Simulation summary

1. SnGeS4 (#82): r2SCAN+rVV10 calculated minimum direct band gap 2.48 eV
2. LiGaSi2O6 clinopyroxene (#15): hybrid DFT (HSE06) calculated minimum direct band gap 6.67 eV, calculated Eg^SOC 6.52 eV
3. Na2CdSnS4 (#31): hybrid DFT (HSE06) calculated minimum direct band gap 2.77 eV, calculated Eg^SOC 2.76 eV
4. CuSbSe (#12): r2SCAN+rVV10 calculated minimum direct band gap 0.26 eV, calculated Eg^SOC 0.14 eV
5. β-copper gallium oxide: hybrid DFT (HSE06) calculated minimum direct band gap 1.55 eV, calculated Eg^SOC 1.39 eV; vs measured: band gap = 1.47 eV (powder, diffuse reflectance absorption edge), optical gap = 1.47 eV (at an unstated temperature, by diffuse reflectance, on a powder)
6. arsenopyrite-type RuSbTe (#14): hybrid DFT (HSE06) calculated minimum direct band gap 1.58 eV, calculated Eg^SOC 1.44 eV; vs measured: band gap = 0.5 eV (thermal gap, from data above 500 K, resistivity vs temperature)
7. LaBi3S6 (#11): hybrid DFT (HSE06) calculated minimum direct band gap 2.05 eV
8. KAlSb4 (#62): hybrid DFT (HSE06) calculated minimum direct band gap 0.73 eV, calculated Eg^SOC 0.65 eV
9. MgCl6 (C2/m): hybrid DFT (HSE06) calculated minimum direct band gap 3.41 eV
10. AgAsS (#62): hybrid DFT (HSE06) calculated minimum direct band gap 0.71 eV, calculated Eg^SOC 0.59 eV
11. Ti8O13 (#148): hybrid DFT (HSE06) calculated minimum direct band gap 1.68 eV, ρ 3.93 g cm⁻³, decomposition energy (negative if stable) 38 meV atom⁻¹
12. Y2Se2S (Immm): hybrid DFT (HSE06) calculated minimum direct band gap 2.33 eV, calculated Eg^SOC 1.78 eV
13. Ca3InN3 (P63/m): hybrid DFT (HSE06) calculated minimum direct band gap 1.80 eV, calculated Eg^SOC 1.45 eV
14. BeAl2GeN4 (#121): hybrid DFT (HSE06) calculated minimum direct band gap 4.52 eV, calculated Eg^SOC 4.51 eV
15. Ag3SbS4 (Pmn21): hybrid DFT (HSE06) calculated minimum direct band gap 1.19 eV
16. Ra2HoSbO6 (#225): hybrid DFT (HSE06) (remark: 4f levels left out) calculated minimum direct band gap 5.21 eV
17. Rb3K3Se2S4 (#189): hybrid DFT (HSE06) calculated minimum direct band gap 2.24 eV, calculated Eg^SOC 1.92 eV
18. barium germanate (#19): hybrid DFT (HSE06) calculated minimum direct band gap 5.55 eV
19. BiScSe3 (P21/m): hybrid DFT (HSE06) calculated minimum direct band gap 1.84 eV, calculated Eg^SOC 0.91 eV
20. LiCaMgSiN3 (#12): hybrid DFT (HSE06) calculated minimum direct band gap 4.65 eV
21. GeAs4Se8 (#216): hybrid DFT (HSE06) calculated minimum direct band gap 1.49 eV
22. Cs2KSb2Br9 (P-3m1): hybrid DFT (HSE06) calculated minimum direct band gap 2.37 eV
23. Bi2In4S9 (#11): HSE06+D3 calculated minimum direct band gap 2.62 eV, calculated Eg^SOC 2.24 eV, ρ 5.76 g cm⁻³, decomposition energy (negative if stable) 0 meV atom⁻¹
24. CdZnGeS4 (#82): hybrid DFT (HSE06) calculated minimum direct band gap 3.04 eV, calculated Eg^SOC 3.01 eV